{"formula": "Na3Sr3GaP4", "sg": "P63mc", "xc": "r²SCAN+rVV10", "density ρ [g/cm^3]": 3.14, "ΔE vs. competing phases [meV/atom]": -22, "atomisation energy per atom [eV per atom]": 3.37}
{"formula": "LiFe2F6", "sg": "P3", "xc": "r²SCAN+U", "site magnetic moment (max.) [μ_B]": 4.08, "saturation magnetisation μ_0M_s [T]": 0.64, "energy gain of the FM state over the most stable alternative spin configuration [meV per magnetic atom]": -18}
{"formula": "2H-NbSe2", "xc": "vdW-DF-cx", "net magnetic moment μ [μB per atom]": 0.00}
{"formula": "La2O2NF", "sg": "C2/m", "xc": "DFT-r2SCAN", "site magnetic moment (max.) [μ_B]": 0.23, "saturation magnetisation μ_0M_s [T]": 0.00, "energy gain of the FM state over the most stable alternative spin configuration [meV per magnetic atom]": -51}
{"formula": "PdBrCl", "sg": "P21/c", "xc": "DFT-HSE06", "calculated smallest valence-to-conduction band separation at the same k-point [eV]": 2.40}
{"formula": "Mn2Co4InSb", "sg": "P4/mmm", "xc": "DFT-r2SCAN", "net magnetic moment μ [μB per atom]": 1.31}
{"formula": "KSrMn3As3", "sg": "P4/nmm", "xc": "DFT-r2SCAN", "density ρ [g/cm^3]": 4.69, "ΔE vs. competing phases [meV/atom]": 15, "atomisation energy per atom [eV per atom]": 3.44}
{"formula": "GdNiP", "sg": "P63/mmc", "xc": "DFT-r2SCAN", "site magnetic moment (max.) [μ_B]": 7.12, "saturation magnetisation μ_0M_s [T]": 1.64, "Fermi-level spin polarization magnitude [%]": 35, "energy gain of the FM state over the most stable alternative spin configuration [meV per magnetic atom]": 24}
{"formula": "BiCuS2", "sg": "Pnma", "xc": "DFT-PBE", "atomic volume [Å^3/atom]": 22.5, "experimental value": "volume = 21.85 Å³/atom (diffraction)"}
{"formula": "UB4", "sg": "Pmmm", "xc": "DFT-PBE", "density ρ [g/cm^3]": 9.16, "ΔE vs. competing phases [meV/atom]": 180, "atomisation energy per atom [eV per atom]": 6.58, "total DOS at the Fermi energy [per eV per atom]": 0.95, "experimental value": "UB4 (ThB4 type, P4/mbm): density = 9.38 g/cm³ (theoretical (X-ray) density); UB4 (tetragonal, P4/mbm): cohesive energy = 6.36 eV per atom (atomization energy from thermochemical data at 298 K)"}
{"formula": "Ba(OH)2·H2O", "sg": "Cm", "xc": "r²SCAN+rVV10", "calculated smallest valence-to-conduction band separation at the same k-point [eV]": 5.26}
{"formula": "NaAlS2", "sg": "I-4m2", "xc": "r²SCANh", "calculated band gap [eV]": 3.73}
{"formula": "NbO(AsO4)", "sg": "P4/n", "xc": "DFT-HSE06", "calculated band gap [eV]": 4.84}
{"formula": "Zr5TaC3", "sg": "P31m", "xc": "DFT-r2SCAN", "density ρ [g/cm^3]": 7.46, "atomisation energy per atom [eV per atom]": 7.24}
{"formula": "WO3", "sg": "P21/c", "xc": "DFT-HSE06", "calculated band gap [eV]": 3.18, "experimental value": "WO3 (γ, monoclinic I): band gap = 2.6 eV (298 K)"}
{"formula": "Na3AlH6", "sg": "P21/c", "xc": "DFT-r2SCAN", "G [GPa]": 22, "elastic modulus (E) [GPa]": 54}
{"formula": "Ba2LuFe3O8", "sg": "P4/mmm", "xc": "r²SCAN+U", "net magnetic moment μ [μB per atom]": 0.00}
{"formula": "Cr2O3", "sg": "Pccn", "xc": "r²SCAN+U", "net magnetic moment μ [μB per atom]": 0.00}
{"formula": "Ni5Al3", "sg": "Cmmm", "xc": "DFT-r2SCAN", "net magnetic moment μ [μB per atom]": 0.00}
{"formula": "NaBC4N4", "sg": "Fd-3m", "xc": "DFT-r2SCAN", "net magnetic moment μ [μB per atom]": 0.00}
{"formula": "Ba3Bi2TeO9", "sg": "P-3c1", "xc": "DFT-r2SCAN", "atomic volume [Å^3/atom]": 16.5, "experimental value": "volume = 16.41 Å³/atom (diffraction)"}
{"formula": "Mg2ScRuO6", "sg": "P1", "xc": "DFT-r2SCAN", "calculated smallest valence-to-conduction band separation at the same k-point [eV]": 1.36}
{"formula": "NaLiS", "sg": "P4/nmm", "xc": "PBEsol, quasi-harmonic to first order", "direction-averaged linear CTE at 300 K from PBEsol [ppm/°C]": 29.3, "mode-averaged Grüneisen parameter at 300 K calculated with the PBEsol functional": 1.47, "α_V B_T (300 K, PBEsol) [MPa/K]": 3.10, "α_a at 300 K (PBEsol) [ppm/°C]": 35.1, "axial thermal expansivity in the b direction at 300 K from DFT-PBEsol [ppm/°C]": 35.1, "α_c (300 K, PBEsol) [ppm/°C]": 17.5}
{"formula": "ZnZrTe", "sg": "P-3m1", "xc": "r²SCAN+rVV10", "formation energy per atom [eV per atom]": -0.62}